formula & space group & system & observed & functional & result \\
\hline
Fe2Rh3B2C2 & P63/mmc & - & - & PBE & lattice parameter a 3.222 Å; lattice parameter c 19.88 Å \\
Sr$_{2}$TiPbO$_{6}$ & P4/mmm & at p = 3 GPa & - & PBE & lattice parameter a 4.099 Å; lattice parameter c 8.148 Å; crystallographic density D$_{x}$ 6.382 g cm⁻³; average nearest-neighbour interatomic distance 2.152 Å; shortest Pb–neighbor distance in the first coordination shell 2.050 Å; maximum first-shell Pb–neighbour separation r$_{max}$ 2.177 Å \\
NaCl-type ErSb & - & biaxially strained by +1% in the (111) plane & unstrained ErSb (NaCl type, Fm-3m): a = 6.11 Å & PBE & lattice parameter a 6.257 Å; crystallographic density D$_{x}$ 7.840 g cm⁻³; average nearest-neighbour interatomic distance 3.128 Å; shortest Sb–neighbor distance in the first coordination shell 3.128 Å; maximum first-shell Sb–neighbour separation r$_{max}$ 3.128 Å; relative change in the (111) interplanar spacing -1.421 % \\
Hf$_{2}$ZrTiO$_{8}$ & I-42m & uniaxial strain ∥ [110]: +2% & - & r2SCAN & lattice parameter a 5.009 Å; lattice parameter c 10.42 Å; crystallographic density D$_{x}$ 7.936 g cm⁻³; average nearest-neighbour interatomic distance 1.970 Å; shortest Ti–neighbor distance in the first coordination shell 1.843 Å; maximum first-shell Ti–neighbour separation r$_{max}$ 1.882 Å \\
Cs$_{2}$Co$_{3}$HfF$_{12}$ & R-3m & - & - & PBE+U & lattice parameter a 7.511 Å; lattice parameter c 19.54 Å \\
YCuOS & Pmm2 & biaxially strained by +1.6% in the (001) plane & - & PBEsol & lattice parameter a 3.880 Å; b 4.301 Å; lattice parameter c 4.028 Å; crystallographic density D$_{x}$ 4.954 g cm⁻³; average nearest-neighbour interatomic distance 2.181 Å; shortest S–neighbor distance in the first coordination shell 2.352 Å \\
PtNi$_{3}$Si$_{4}$ & R3 & biaxially strained by -3% in the (0001) plane & - & PBE & lattice parameter a 6.364 Å; lattice parameter c 8.320 Å; crystallographic density D$_{x}$ 8.255 g cm⁻³; average nearest-neighbour interatomic distance 2.384 Å; shortest Pt–neighbor distance in the first coordination shell 2.457 Å; maximum first-shell Pt–neighbour separation r$_{max}$ 2.868 Å \\
rhombohedral Bi & R-3m & - & a = 4.55, c = 11.85 Å (R-3m), density 9.8 g/cm³ (native bismuth) & PBE & lattice parameter a 4.586 Å; lattice parameter c 12.13 Å; crystallographic density D$_{x}$ 9.426 g cm⁻³; average nearest-neighbour interatomic distance 3.108 Å \\
SbSBr & Pnma & +2% biaxial strain in the (010) plane & SbSBr (Pnma): a = 8.26, b = 3.97, c = 9.79 Å (diffraction, on the paper's own axes); unstrained SbSBr (Pnma): density 4.94 g/cm³ (298 K, X-ray) & PBE+D3(BJ) & lattice parameter a 8.344 Å; b 3.901 Å; lattice parameter c 9.919 Å; crystallographic density D$_{x}$ 4.808 g cm⁻³; average nearest-neighbour interatomic distance 2.656 Å; shortest Sb–neighbor distance in the first coordination shell 2.514 Å \\
CsKMnO$_{3}$ & Cmcm & - & - & PBE+U & lattice parameter a 6.415 Å; b 11.96 Å; lattice parameter c 5.692 Å \\
Co2AsSb & Cm & - & - & PBEsol & lattice parameter a 6.302 Å; b 10.96 Å; lattice parameter c 5.102 Å; crystallographic density D$_{x}$ 8.894 g cm⁻³; average nearest-neighbour interatomic distance 2.355 Å; β (conventional cell) 90.79 degrees \\
Pb$_{3}$ZrTi$_{2}$O$_{9}$ & Pmm2 & biaxially strained by +1.6% in the (001) plane & - & PBE & lattice parameter a 4.010 Å; b 11.94 Å; crystallographic density D$_{x}$ 7.423 g cm⁻³; average nearest-neighbour interatomic distance 2.029 Å; shortest O–neighbor distance in the first coordination shell 1.745 Å; maximum first-shell O–neighbour separation r$_{max}$ 2.144 Å \\
RuMoN$_{2}$ & R-3m & at p = 6 GPa & - & r2SCAN & lattice parameter a 3.169 Å; lattice parameter c 13.40 Å; crystallographic density D$_{x}$ 9.615 g cm⁻³; average nearest-neighbour interatomic distance 2.136 Å; shortest Ru–neighbor distance in the first coordination shell 2.127 Å; maximum first-shell Ru–neighbour separation r$_{max}$ 2.127 Å \\
cubic perovskite LaAlO$_{3}$ & - & - & a = 3.78 Å (perovskite); LaAlO3 (perovskite, R-3c): density 6.532 g/cm³ (from unit-cell volume) & PBE & lattice parameter a 3.811 Å; crystallographic density D$_{x}$ 6.418 g cm⁻³; average nearest-neighbour interatomic distance 2.063 Å \\
Al2GaBAs4 & P-42m & +2.4% biaxial strain in the (001) plane & - & PBEsol & lattice parameter a 5.574 Å; lattice parameter c 5.368 Å; crystallographic density D$_{x}$ 4.322 g cm⁻³; average nearest-neighbour interatomic distance 2.281 Å; shortest B–neighbor distance in the first coordination shell 2.171 Å; maximum first-shell B–neighbour separation r$_{max}$ 2.171 Å \\
TiMoAl$_{6}$ & P4/mmm & biaxially strained by -3.6% in the (001) plane & - & PBEsol & lattice parameter a 3.654 Å; lattice parameter c 8.554 Å; crystallographic density D$_{x}$ 4.446 g cm⁻³; average nearest-neighbour interatomic distance 2.583 Å; shortest Mo–neighbor distance in the first coordination shell 2.583 Å; maximum first-shell Mo–neighbour separation r$_{max}$ 2.826 Å \\